AgAlO2 (space group I4mm, #107), at 8 GPa
functional: PBE+D3(BJ)
density of states within about 0.2 eV of the Fermi energy: 0.215 states/eV per atom
average Fermi velocity: 3.285 10⁵ m/s

AuAg (space group Pm, #6), [010]–[001] shear strain: +2.25%
functional: DFT (PBE)
density of states within about 0.2 eV of the Fermi energy: 0.256 states/eV per atom

fcc Sb (space group Fm-3m, #225)
functional: DFT (PBE)
density of states within about 0.2 eV of the Fermi energy: 0.721 states/eV per atom
average Fermi velocity: 13.39 10⁵ m/s

PtNi3Si4 (space group Pm, #6), (100) in-plane biaxial strain of -1.5%
functional: revPBE
density of states within about 0.2 eV of the Fermi energy: 0.292 states/eV per atom

NiCu3Al3 (space group Cm)
functional: DFT-LDA
density of states within about 0.2 eV of the Fermi energy: 0.236 states/eV per atom

famatinite (Cu3SbS4), +2% biaxial strain parallel to (001), zero out-of-plane strain
functional: DFT (PBEsol)
density of states within about 0.2 eV of the Fermi energy: 0.301 states/eV per atom
strain energy: 7.511 meV/atom
average in-plane normal stress (+ tensile, − compressive): 3.167 GPa

In4NPAs2 (space group R3m, #160), -3% axial strain in the [0001] direction
functional: DFT-LDA
density of states within about 0.2 eV of the Fermi energy: 0.086 states/eV per atom
strain energy: 7.299 meV/atom
axial stress under uniaxial loading (tensile positive): -3.256 GPa

MgPb (space group Pmma), +1.5% biaxial strain in the (001) plane
functional: r2SCAN meta-GGA
remark: doubtful
density of states within about 0.2 eV of the Fermi energy: 0.387 states/eV per atom
strain energy: 3.017 meV/atom

Zr2VPd3Si3 (space group Amm2, #38)
functional: revTPSS
density of states within about 0.2 eV of the Fermi energy: 0.425 states/eV per atom
spin polarization near E_F: 7.87 %
highest spin magnetic moment among all atomic sites: 1.091 Bohr magnetons

CaCu5-type YCu5, (0001) in-plane biaxial strain of -1.5%
functional: DFT-LDA
remark: doubtful: the average over energy may be far from the value at the Fermi level itself, and can even change the other way
density of states within about 0.2 eV of the Fermi energy: 0.513 states/eV per atom

KGaHg2 (space group F-43m, #216), using the KIn2Ga cell parameters
functional: DFT-LDA
density of states within about 0.2 eV of the Fermi energy: 0.445 states/eV per atom
average Fermi velocity: 8.533 10⁵ m/s

BiFeO3 (space group R3m, #160), at 4 GPa
functional: DFT (PBEsol)
density of states within about 0.2 eV of the Fermi energy: 0.578 states/eV per atom
spin polarization near E_F: -65.87 %
highest spin magnetic moment among all atomic sites: 2.371 Bohr magnetons
expt.: BiFeO3 (R3c): ordered moment 3.9 μB (for Fe, give or take 0.2, including the spin that spreads onto neighbouring oxygen, at 5 K, by inelastic neutron scattering, on a single crystal)

HfTaTi2Si4 (space group Pmm2)
functional: DFT (PBEsol)
density of states within about 0.2 eV of the Fermi energy: 0.579 states/eV per atom

AgCuSn2 (space group P-3m1, #164)
functional: LAK
density of states within about 0.2 eV of the Fermi energy: 0.323 states/eV per atom
average Fermi velocity: 10.83 10⁵ m/s

MgRuP2 (space group R3m, #160), using the CdRuP2 cell parameters
functional: r2SCAN meta-GGA
remark: doubtful: the average over energy may be far from the value at the Fermi level itself, and can even change the other way
density of states within about 0.2 eV of the Fermi energy: 0.825 states/eV per atom

NaLaFeTaO6 (space group F-43m, #216), at 9 GPa
functional: DFT (PBEsol)
density of states within about 0.2 eV of the Fermi energy: 0.357 states/eV per atom

HfTi3Si3Ge (space group Pm, #6), (010) in-plane biaxial strain of +2.4%
functional: DFT (PBE)
density of states within about 0.2 eV of the Fermi energy: 0.348 states/eV per atom
strain energy: 13.35 meV/atom
average in-plane normal stress (+ tensile, − compressive): 5.472 GPa

γ-MgAgSb, +2.4% biaxial strain parallel to (001), zero out-of-plane strain
functional: DFT (PBE)
density of states within about 0.2 eV of the Fermi energy: 0.177 states/eV per atom
average Fermi velocity: 7.087 10⁵ m/s

TiTaRuAl (space group P4mm)
functional: SCAN
density of states within about 0.2 eV of the Fermi energy: 1.068 states/eV per atom
average Fermi velocity: 2.660 10⁵ m/s

PdCo3 (space group R-3m, #166), (0001) in-plane biaxial strain of -1.5%
functional: rSCAN
density of states within about 0.2 eV of the Fermi energy: 0.899 states/eV per atom
average Fermi velocity: 3.480 10⁵ m/s
spin polarization near E_F: -68.45 %
highest spin magnetic moment among all atomic sites: 1.984 Bohr magnetons

Cu2PdSn (space group Fm-3m, #225)
functional: DFT (PBEsol)
density of states within about 0.2 eV of the Fermi energy: 0.331 states/eV per atom
average Fermi velocity: 9.734 10⁵ m/s

MoReSe4, sheet, +0.5% biaxial strain in its plane
functional: DFT (PBEsol)
density of states within about 0.2 eV of the Fermi energy: 0.439 states/eV per atom
strain energy: 0.529 meV/atom
mean normal membrane stress (tension positive): 0.568 N/m

Hg3Ga3Se2STe3, 2D sheet, using the In3Ga3Se2STe3 cell parameters
functional: DFT (PBE)
density of states within about 0.2 eV of the Fermi energy: 0.782 states/eV per atom

TiGaP (space group P-62m, #189)
functional: DFT (PBE)
density of states within about 0.2 eV of the Fermi energy: 0.675 states/eV per atom

FeCo6 (space group R-3m, #166), +1.5% biaxial strain parallel to (0001), zero out-of-plane strain
functional: DFT (PBEsol)
density of states within about 0.2 eV of the Fermi energy: 1.108 states/eV per atom
spin polarization near E_F: -66.64 %
highest spin magnetic moment among all atomic sites: 2.433 Bohr magnetons
strain energy: 7.479 meV/atom
average in-plane normal stress (+ tensile, − compressive): 7.482 GPa

Hf3Ti2N5 (space group R-3m, #166)
functional: DFT (PBE)
density of states within about 0.2 eV of the Fermi energy: 0.359 states/eV per atom

Al3Zn (space group Pm-3m, #221)
functional: r2SCAN meta-GGA
density of states within about 0.2 eV of the Fermi energy: 0.340 states/eV per atom
average Fermi velocity: 15.17 10⁵ m/s

ZrMo3N4 (space group P-3m1, #164), at 12 GPa
functional: DFT-LDA
density of states within about 0.2 eV of the Fermi energy: 0.367 states/eV per atom

Ga3Al2N2Sb3 (space group Imm2, #44)
functional: PBE+D3
density of states within about 0.2 eV of the Fermi energy: 0.151 states/eV per atom
Hill-averaged shear modulus G_H: 37.47 GPa
Young's modulus (Voigt–Reuss–Hill average): 95.70 GPa
Poisson's ratio (Voigt–Reuss–Hill average): 0.277
polycrystalline longitudinal elastic wave velocity v_l: 4.807 km/s
polycrystalline shear wave velocity: 2.669 km/s

ZrTa3Si4 (space group Pmm2)
functional: r2SCAN meta-GGA
density of states within about 0.2 eV of the Fermi energy: 0.421 states/eV per atom

δ′-NbN (space group P63/mmc)
functional: r2SCAN meta-GGA
density of states within about 0.2 eV of the Fermi energy: 0.175 states/eV per atom
average Fermi velocity: 4.579 10⁵ m/s
Hill-averaged shear modulus G_H: 212.4 GPa
Young's modulus (Voigt–Reuss–Hill average): 526.0 GPa
stiffness matrix element C11: 617.9 GPa
stiffness matrix element C12: 225.8 GPa
expt.: NbN (phase not stated): shear modulus 156 GPa (isotropic average), Young's modulus 493 GPa

InAuAlAs3 (space group Cm), on the lattice of InGaAlAs3
functional: PW91
density of states within about 0.2 eV of the Fermi energy: 0.521 states/eV per atom